Calculated properties

crystal & space group & system & method & remark & result & expt. \\
\hline
Co4AlSi4 & P4/mmm & - & PBE & - & net moment 0.03 μB/atom & - \\
beta-yttrium pyrosilicate & - & uniaxial [001] strain of +1.6% & PBE & - & volume 13.4 Å³/atom & unstrained Y2Si2O7 (C2/m): volume = 12.91 Å³/atom (100 K, diffraction) \\
In2AlN3 & P3m1 & - & PBE & - & energy of formation -0.42 eV/atom & - \\
tetragonal Sr$_2$HfMnO$_6$ & I4/m & - & PET-OMat-S (machine-learned potential) & - & volume 12.6 Å³/atom & - \\
CSi3O8 & P3m1 & - & SCAN & doubtful & hole mass (harmonic mean over directions) 1.388 m_e & - \\
NiZnO2 & P-4m2 & - & MACE-MPA-0 (machine-learned potential) & not the ground state; doubtful: it relaxed to a cell whose proportions differ from the given one's by over 8% & bulk modulus 134 GPa & - \\
TaNbN2 & P-6 & - & SevenNet-0 (machine-learned potential) & - & volume 11.7 Å³/atom & - \\
hexagonal NbRu & P$\bar{6}$m2 & - & r2SCAN & - & calculated band gap 0.00 eV & - \\
rhombohedral zinc metastannate & R32 & under an applied pressure of 5 GPa & HSE06@PBE & - & calculated band gap 3.16 eV & ZnSnO3 (R-3) at ambient pressure: band gap = 3.7 eV (powder, optical absorption) \\
orthorhombic HfWSbP & Imm2 & +2.4% isotropic strain within the (001) plane & r2SCAN & - & density of states within about 0.2 eV of the Fermi level 0.166 states/eV per atom & - \\
cubic Li$_2$MgSn & Fm$\bar{3}$m & - & PBE+SOC & - & density of states within about 0.2 eV of the Fermi level 0.234 states/eV per atom; mean Fermi velocity 7.733 10⁵ m/s & - \\
antifluorite magnesium silicide & - & - & BLYP+D3(BJ) & - & bulk modulus 65 GPa & bulk modulus = 57 GPa \\
trigonal ditungsten nitride & P$\bar{3}$1m & same cell size and shape as Nb$_2$N & r2SCAN & - & density of states within about 0.2 eV of the Fermi level 0.565 states/eV per atom & - \\
trigonal Sc$_3$C$_2$Cl & P$\bar{3}$m1 & - & AM05 & - & mean electron mass 0.32 m_e & - \\
fcc iron & - & - & CHGNet 0.3.0 (machine-learned potential) & not the ground state & volume 10.7 Å³/atom & volume = 11.89 Å³/atom (diffraction) \\
rhombohedral Bi$_2$Te$_2$S & R$\bar{3}$m & - & PBE+D3(BJ) & - & lattice constant a 4.242 Å; lattice constant c 29.32 Å; density 7.689 g/cm³; mean distance to the nearest neighbour 3.007 Å; shortest distance from Bi to its first shell of neighbours 2.989 Å; longest distance from Bi to its first shell of neighbours 3.035 Å & a = 4.238, c = 29.589 Å (tetradymite), density = 7.581 g/cm³ (tetradymite, natural mineral) \\
zinc-blende cadmium telluride & - & biaxially strained by +3% in the (111) plane, cell otherwise fixed & GW (G0W0 from PBE) & - & calculated band gap 1.10 eV & unstrained CdTe (F-43m): band gap = 1.49 eV (300 K) \\
cubic copper(I) oxide & Pn$\bar{3}$m & biaxially strained by +4.5% in the (001) plane, cell otherwise fixed & PBE & doubtful & energy relative to the unstrained cell 33.74 meV/atom & - \\
trigonal SnSi$_5$C$_6$ & P3m1 & biaxially strained by -2.4% in the (0001) plane, cell otherwise fixed & PBE+D3 & - & hole mass (harmonic mean over directions) 0.614 m_e; energy relative to the unstrained cell 22.63 meV/atom; mean in-plane stress, positive in tension -14.16 GPa & - \\
MgZn3O4 & P3m1 & -2% biaxial strain in the (0001) plane & r2SCAN & - & calculated band gap 1.65 eV & MgZn3O4 (alloy, P63mc): band gap = 3.83 eV (film, optical absorption) \\
NaLiNb2O6 & R3 & +1.5% biaxial strain in the (11-20) plane & PBEsol & - & energy relative to the unstrained cell 3.089 meV/atom; mean in-plane stress, positive in tension 3.083 GPa & - \\
rhombohedral TiVGe$_2$ & R$\bar{3}$m & - & WC & doubtful: it includes the strain energy of another functional's geometry & energy of formation -0.24 eV/atom & - \\
AgHgVF6 & P-31c & - & PBE+U & - & largest spin moment on one atom 1.890 μB & - \\
monoclinic AlB$_3$P$_4$ & C2/m & - & LAK & doubtful: it includes the strain energy of another functional's geometry & energy of formation -0.03 eV/atom & - \\
orthorhombic KLaZr$_2$O$_6$ & Pmm2 & - & optB86b-vdW & - & mean electron mass 0.80 m_e & - \\
LaTaO4 & P-4m2 & at 4 GPa & PBEsol & - & lattice constant a 3.583 Å; lattice constant c 5.622 Å; density 8.829 g/cm³; mean distance to the nearest neighbour 2.154 Å; mean distance from the La site to its 4 nearest neighbours 2.280 Å & - \\
cubic Li$_2$CdSb & Fm$\bar{3}$m & - & PBEsol & - & calculated band gap 0.00 eV & - \\
orthorhombic TiMoCu$_6$ & Pmm2 & - & AM05 & - & energy of formation 0.09 eV/atom & - \\
monoclinic Sc$_2$GaN$_3$ & C2/m & same cell size and shape as Sc$_2$InN$_3$ & PBE & - & calculated band gap 0.88 eV & - \\
cubic gallium arsenide & F$\bar{4}$3m & same cell size and shape as GaP & PBEsol & without LO-TO splitting & top optical phonon 305 cm-1 & unstrained GaAs (F-43m): highest zone-centre phonon = 269.1 cm⁻¹ (polycrystal, 295 K, micro-Raman) \\
trigonal Ba$_2$ZrVS$_6$ & P$\bar{3}$m1 & biaxially strained by +1.5% in the (11$\bar{2}$0) plane, cell otherwise fixed & PBE & - & density of states within about 0.2 eV of the Fermi level 0.413 states/eV per atom; spin polarisation near the Fermi level 63.66 %; largest spin moment on one atom 0.592 μB; energy relative to the unstrained cell 2.962 meV/atom; mean in-plane stress, positive in tension 1.288 GPa & - \\
trigonal Sn$_7$Si & P3m1 & -0.75% isotropic strain within the (10$\bar{1}$0) plane & GFN1-xTB (tight binding) & - & energy relative to the unstrained cell 0.993 meV/atom; mean in-plane stress, positive in tension -0.639 GPa & - \\